Computed values

| Formula | Space group | System | Functional | Theoretical band gap [eV] | experimental value |
|---|---|---|---|---|---|
| F1 Ge1 La1 N2 | No. 63 | -2.4% uniaxial strain along [100] | GW (G₀W₀@r²SCAN) | 2.9 | - |
| ZnP2 (zinc diphosphide) | No. 33 | - | HSE06 hybrid DFT | 2.2 | ZnP2 (P43212): band gap 2.1 eV (single crystal, indirect gap) |
| Cu2 In1 O4 Sc1 | No. 12 | - | r²SCAN-L | 1.4 | - |
| Ba2 Se6 Sn1 Ti1 | No. 225 | - | SCAN | 0.0 | - |
| Heusler Co2MnSb | Fm-3m | at 6 GPa | r2SCAN meta-GGA | 0.0 | - |
| BaLaPt2Zn2 | P-3m1 | - | r2SCAN meta-GGA | 0.0 | - |
| MgCdZn2S4 | Amm2 | - | HSE06 hybrid DFT | 3.0 | - |
| Br4 Cs2 Pb1 | No. 12 | -1% biaxial strain in the (010) plane | HSE06 hybrid DFT | 3.7 | - |
| LaRuIrB2 | I-4m2 | - | HSE06 hybrid DFT | 0.0 | - |
| Pd1 Ru1 Si1 | No. 129 | - | r²SCAN+rVV10 | 0.0 | - |
| Mg1 Pd5 | No. 65 | +2.4% biaxial strain in the (001) plane, other dimensions held | HISS | 0.0 | - |
| LiHg2TlS4 | I-42m | - | HISS | 1.8 | - |
| H2 Hf1 Te1 | No. 166 | on the lattice of HfSeH2 | HSE06+D3(BJ) | 0.0 | - |
| ordered Sc0.2Ga0.4Al0.4N | No. 160 | -1% biaxial strain in the (0001) plane | HSE06 hybrid DFT | 3.9 | - |
| Al1 Ir2 Ti1 | No. 225 | on the lattice of TiCo2Al | rVV10 | 0.0 | - |
| Br1 Cd1 Sb1 | No. 11 | - | DFT-LDA | 0.7 | - |
| Mg2Y3Sc | P4/mmm | - | r2SCAN meta-GGA | 0.0 | - |
| CsAgSnCl6 | P312 | - | GW (G₀W₀@HSE06) | 4.9 | - |
| Cl6 Cs1 Li1 Sn1 | No. 149 | - | HSE06 hybrid DFT | 4.5 | - |
| Au1 Br1 O2 Sr2 | No. 166 | on the lattice of Sr2AgO2Br | DFT (PBEsol) | 2.6 | - |
| B3 beryllium selenide | - | +4.5% shear strain between [001] and [110] | DD-RSH-CAM | 3.7 | unstrained BeSe (F-43m): band gap 4.0 eV |
| T′-phase lanthanum cuprate | - | +2% biaxial strain in the (110) plane | AM05 | 0.0 | - |
| Au3 Mg1 Zr2 | No. 123 | on the lattice of MgTi2Au3 | HSE06 hybrid DFT | 0.0 | - |
| BaZrN2 | P4/nmm | - | HSE06 hybrid DFT | 2.1 | band gap 1.97 eV (polycrystal, optical absorption edge) |